How well do first-principles methods describe Bi4O7 (P-1)?

Bulk modulus: experiment: 101 GPa (synchrotron powder XRD in a diamond anvil cell) | calculated: DFT-r2SCAN 79.1 GPa; r2SCAN+D4 87 GPa; r2SCAN+rVV10 91 GPa
Volume: experiment: 15.47 Å³/atom (diffraction) | calculated: DFT-PBEsol 15.37 Å³/atom; r2SCAN+D3(BJ)-ATM 15.45 Å³/atom; HSE06+D3 15.02 Å³/atom; SevenNet-l3i5 (machine-learned potential) 16.01 Å³/atom; r2SCAN+D4 15.44 Å³/atom; MACE-MPA-0 (machine-learned potential) 16.09 Å³/atom; r2SCANh 15.52 Å³/atom; r2SCAN+rVV10 15.36 Å³/atom; DFT-r2SCAN 15.63 Å³/atom; r2SCAN-L 15.69 Å³/atom; DFT-HSE06 15.68 Å³/atom; DFT (LDA) 15.02 Å³/atom; MACE-MPA-0+D3(BJ) (machine-learned potential) 15.63 Å³/atom; HSEsol 15.14 Å³/atom
Band gap: experiment: 1.89 eV (optical gap quoted from earlier work) | calculated: DFT (LDA) 0.89 eV; GW (G0W0 from r2SCAN) 2.33 eV; GAM 1.22 eV; DFT-PBEsol 1.02 eV; DFT-r2SCAN 1.53 eV; BEEF-vdW 1.28 eV; DD-RSH-CAM with spin-orbit coupling 2.66 eV; HSE06 with spin-orbit coupling 2.14 eV; HSE06+D3 2.37 eV; WC 1.20 eV; evGW0@r2SCAN 2.45 eV; HSEsol 2.39 eV; DFT-HSE06 2.19 eV; PBEsol+D3 1.17 eV